Calculated properties

formula & symmetry & case & functional & remark & result & measured \\
\hline
LiInPaCl$_6$ & P$\bar{3}$1c & - & r2SCAN+rVV10 & - & V/N 29.6 Å3/atom & - \\
Fe$_5$CuAl$_6$ & Cmmm & - & DFT-r2SCAN & - & ρλ along the worst axis 41.0 ×10⁻¹⁶ Ω m²; transport spin polarization -7 % & - \\
NiSn & Pbam & - & DFT-r2SCAN & - & nickel 3d occupation number per atom 9.0; occupied Ni 3d band centre relative to E$_F$ -2.12 eV; tin 5s occupation number per atom 1.5; occupied Sn 5s band centre relative to E$_F$ -8.01 eV; tin 5p occupation number per atom 2.8; occupied Sn 5p band centre relative to E$_F$ -4.02 eV & - \\
ordered ZnTe$_{0.5}$S$_{0.5}$ & P$\bar{4}$m2 & - & DFT-r2SCAN & - & principal EFG component V$_{zz}$ at the Zn site -0.52 ×10²¹ V/m²; EFG asymmetry (Zn) 0.74; absolute value of eQV_zz/h at the zinc nucleus 1.52 MHz; highest Zn NQR frequency 0.421 MHz; principal EFG component V$_{zz}$ at the Te site 10.7 ×10²¹ V/m²; EFG asymmetry (Te) 0.00 & - \\
Y3Pd5Al & Imma & - & DFT-r2SCAN & - & intensity reflection coefficient at 450 nm 44 %; intensity reflection coefficient at 550 nm 51 %; intensity reflection coefficient at 633 nm 56 %; intensity reflection coefficient at 650 nm 57 % & - \\
Sr(OH)$_2$·H$_2$O & Pmc2$_1$ & - & r2SCAN+rVV10 & - & hydrostatic pressure coefficient of the energy gap 57.9 meV/GPa; calculated band gap volume deformation potential -2.99 eV; calculated volume deformation potential of the minimum direct band gap -3.18 eV; modulus of hydrostatic compression 51.7 GPa & - \\
La$_3$Sn$_4$Bi & I4/mcm & Sn-119 Moessbauer spectrometry & DFT-r2SCAN & - & δ$_{IS}$ (Sn, rel. to CaSnO$_3$ or SnO$_2$) 2.20 mm/s; nuclear quadrupole splitting of Sn -0.52 mm/s; principal EFG component V$_{zz}$ at the Sn site 5.87 ×10²¹ V/m²; EFG asymmetry (Sn) 0.62 & - \\
Mg$_6$Ni$_2$Ag & Immm & - & DFT-r2SCAN & - & ħω_p 4.58 eV; Fermi-surface rms average of v$_F$ 6.05 ×10⁵ m/s; bulk resistivity × electron mean free path 15.2 ×10⁻¹⁶ Ω m²; plasma frequency along the direction where it is lowest 4.22 eV; highest plasma frequency ω$_p$ in any direction 5.05 eV; resistivity × MFP along the best axis 13.3 ×10⁻¹⁶ Ω m² & - \\
Ba$_2$AgAu$_7$ & P$\bar{4}$m2 & - & DFT-r2SCAN & - & V/N 24.3 Å3/atom & - \\
CuCrHfS$_4$ & P2/m & - & DFT-HSE06 & - & calculated smallest direct band-gap energy E$_g$,dir 1.10 eV; calculated E$_g$ (with SOC) 1.10 eV & - \\
NbV$_6$Mo$_{12}$ & P$\bar{1}$ & - & DFT-r2SCAN & - & Nb 4d partial density of states at the Fermi level per eV per Nb atom 0.38; V 3d partial density of states at the Fermi level per eV per V atom 0.64; Mo 4d partial density of states at the Fermi level per eV per Mo atom 0.34 & - \\
PdIn$_6$Bi$_2$ & P$\bar{6}$2m & - & r2SCAN+rVV10 & elastically unstable & density ρ 8.58 g/cm3 & - \\
Hf3ZrPt12 & P4/mmm & - & DFT-r2SCAN & - & unscreened intraband plasma energy 2.19 eV; unscreened plasma energy (minimum over polarisation directions) 2.01 eV; lowest bulk plasmon energy 13.36 eV; interband absorption edge 0.76 eV; percentage of solar radiation absorbed by an opaque slab 44 %; T$_{vis}$ of a 10 nm film 15 % & - \\
BaZnFeF$_7$ & P2$_1$/c & - & r2SCAN+U & - & V/N 13.2 Å3/atom & volume = 13.37 Å³/atom (293 K, diffraction) \\
C9H14O4S & P-1 & - & r2SCAN+rVV10 & - & sulfur 3p occupation number per atom 1.3; mean energy of the filled sulfur 3p states measured from the valence band edge -7.10 eV & - \\
LaRu$_2$Ga$_2$ & I4/mmm & - & DFT-r2SCAN & - & V/N 18.8 Å3/atom & - \\
K$_3$Pd$_2$O$_4$ & Cmcm & - & DFT-r2SCAN & - & Bader volume averaged over K sites 19.9 Å^3; Bader volume averaged over Pd sites 19.7 Å^3; Bader volume averaged over O sites 14.9 Å^3 & - \\
Mg$_6$Pd$_5$Pt & Cmmm & - & DFT-r2SCAN & - & intensity reflection coefficient at 450 nm 53 %; intensity reflection coefficient at 550 nm 64 %; intensity reflection coefficient at 633 nm 69 %; intensity reflection coefficient at 650 nm 70 % & - \\
Ag2Zn3Al3 & C2/m & - & DFT-r2SCAN & - & V/N 16.0 Å3/atom & - \\
ordered CsCd$_{0.5}$Zn$_{0.5}$Sb & Ibam & - & r2SCAN+rVV10 & - & ratio of absorption cross-section to particle volume for a small sphere suspended in water at wavelengths of 400 to 700 nm 7.6 μm²/μm³; ratio of absorption cross-section to particle volume for a small sphere suspended in water at wavelengths of 700 to 1350 nm 1.3 μm²/μm³ & - \\
BiCu2O2(AsO4) & Pnma & - & DFT-r2SCAN & - & hole effective mass along b 2.5 m₀; hole mass parallel to the c-axis 4.4 m₀; a-axis hole effective mass 6.9 m₀ & - \\
GdIr$_2$B$_2$ & Fddd & - & DFT-r2SCAN & - & saturation magnetic polarisation J$_s$ 1.16 T; degree of spin polarisation at the Fermi energy 23 % & - \\
CoPtTeO$_6$ & P4$_2$nm & - & r2SCAN+U shifted to the HSE06 gap & - & refractive index for 589 nm light polarised normal to the c axis 2.71; real part of the refractive index for E ∥ c at 589 nm 2.95 & - \\
Ti$_4$GeAsN$_2$ & P$\bar{6}$m2 & - & DFT-r2SCAN & - & minimum titanium–nitrogen bond distance d$_{min}$ 2.11 Å; minimum titanium–arsenic bond distance d$_{min}$ 2.58 Å; minimum titanium–germanium bond distance d$_{min}$ 2.71 Å & - \\